{"formula": "Cr4MgGa", "sg": "P4/nmm", "xc": "PET-OMat-S (machine-learned potential)", "remark": "not the ground state", "elastic modulus C44 [GPa]": 54.21, "ν_H": 0.209, "v_L (polycrystal) [km s⁻¹]": 5.363, "transverse elastic wave velocity in the polycrystal [km s⁻¹]": 3.253, "Debye temperature Θ_D from the average sound velocity [K]": 449.0}
{"formula": "Ge2 Hf1 Ta2", "sg": "P4/mbm", "case": "+2% strain along [110], no Poisson relaxation", "xc": "HSE", "DOS near E_F (about ±0.2 eV) [states/eV per atom]": 0.192}
{"formula": "Pd7 Ta1", "sg": "Fm-3m", "xc": "DFT-LDA", "DOS near E_F (about ±0.2 eV) [states/eV per atom]": 0.788}
{"formula": "Hf2 Mo1 Se8 Zr1", "sg": "C2/m", "xc": "HSE", "remark": "doubtful: a missing or small moment may come from starting with too little spin, or none", "magnetic moment per atom [μB/atom]": 0.00}
{"formula": "Sr2AlTaO6", "sg": "P4/mmm", "case": "started as P4/mmm (form 1)", "xc": "HSE", "lattice constant a [Å]": 5.486, "unit-cell edge length c [Å]": 3.961, "calculated density [g/cm3]": 6.676, "⟨d_NN⟩ [Å]": 2.103, "minimum pair distance r_min around Al sites [Å]": 1.925}
{"formula": "Mo1 Pt3 S8", "sg": "C2/m", "xc": "DFT-LDA", "remark": "doubtful: it includes the strain energy of another functional's geometry", "E_f [eV/atom]": -0.58}
{"formula": "Ag2CuAl5", "sg": "Cmmm", "xc": "r²SCAN", "mean atomic volume [A^3/atom]": 15.6}
{"formula": "Fe5Pt2PdNi2", "sg": "P4/mmm", "xc": "r²SCAN", "remark": "doubtful: it includes the strain energy of another functional's geometry", "E_f [eV/atom]": -0.16}
{"formula": "Fe1 Ni3", "sg": "I4/mmm", "experiment": "Fe1 Ni3 (phase not stated): ordered moment = 2.97 μB (for Fe, ordered alloy, order about 0.9 assumed, neutron diffraction)", "xc": "MS1", "average electron speed at the Fermi level [10⁵ m/s]": 3.222, "spin polarisation near the Fermi level [%]": -60.04, "maximum spin magnetic moment on a single atom [μ_B]": 3.040}
{"formula": "O3 Pb1 Sn1", "sg": "C2/m", "case": "+1.5% (001) biaxial strain, out-of-plane dimension fixed", "experiment": "unstrained O3 Pb1 Sn1 (Fd-3m): band gap = 2.8 eV (powder, UV-vis diffuse reflectance)", "xc": "rev-vdW-DF2", "calculated minimum vertical band gap [eV]": 2.060}
{"formula": "Ag1 Ga5 In1", "sg": "P4/mmm", "case": "biaxial ε_∥ = -1.2%, (110) plane", "xc": "r²SCAN", "calculated electronic band gap [eV]": 0.00}
{"formula": "Ge2 Li1", "sg": "R-3m", "case": "+1% uniaxial strain parallel to [0001]", "xc": "SCAN+rVV10", "calculated electronic band gap [eV]": 0.00}